At the r2SCAN with spin–orbit coupling level, C12H8F3N3O (P-1) shows a r²SCAN bandgap including SOC of 2.89 eV.
At the r2SCAN with spin–orbit coupling level, C4H14F6N8S2Si (P-1) shows a r²SCAN bandgap including SOC of 3.49 eV.
At the r2SCAN with spin–orbit coupling level, CsAlPH (P6_3mc) shows a r²SCAN bandgap including SOC of 2.04 eV.
At the r2SCAN with spin–orbit coupling level, Rb2CeCl4F2 (C2/m) shows a r²SCAN bandgap including SOC of 1.80 eV.
According to r2SCAN with spin–orbit coupling, cadmium silicon phosphide (CdSiP2) (I-42d) has a r²SCAN bandgap including SOC of 1.60 eV. Measurements on it find a band gap of 2.21 eV (chalcopyrite).
According to r2SCAN with spin–orbit coupling, In2SnI2Br2 (C2/m) has a r²SCAN bandgap including SOC of 1.37 eV.
According to r2SCAN with spin–orbit coupling, tricalcium tungstate (Ca3WO6) (C2/m) has a r²SCAN bandgap including SOC of 3.52 eV. As measured, Ca3WO6 (P21/c) has a band gap of 3.6 eV (powder, diffuse reflectance).
At the r2SCAN with spin–orbit coupling level, Sr2Ag2SeSF2 (P4mm) shows a r²SCAN bandgap including SOC of 1.55 eV.
According to r2SCAN with spin–orbit coupling, thallium dilead pentabromide (TlPb2Br5) (I4/mcm) has a r²SCAN bandgap including SOC of 2.69 eV.
According to r2SCAN with spin–orbit coupling, NaInAs (C2/m) has a r²SCAN bandgap including SOC of 0.57 eV.
At the r2SCAN with spin–orbit coupling level, Ba2S3 (I4_1md) shows a r²SCAN bandgap including SOC of 1.84 eV.
At the r2SCAN with spin–orbit coupling level, CsIn4Cl5 (C2/m) shows a r²SCAN bandgap including SOC of 2.14 eV.
According to r2SCAN with spin–orbit coupling, Au2SiTe3 (Cc) has a r²SCAN bandgap including SOC of 0.95 eV.
At the r2SCAN with spin–orbit coupling level, CdGaSbS (R3m) shows a r²SCAN bandgap including SOC of 0.36 eV.
At the r2SCAN with spin–orbit coupling level, AcCuZnP2 (P3m1) shows a r²SCAN bandgap including SOC of 0.29 eV.
At the r2SCAN with spin–orbit coupling level, Ac2HgOsO8 (C2/m) shows a r²SCAN bandgap including SOC of 1.14 eV.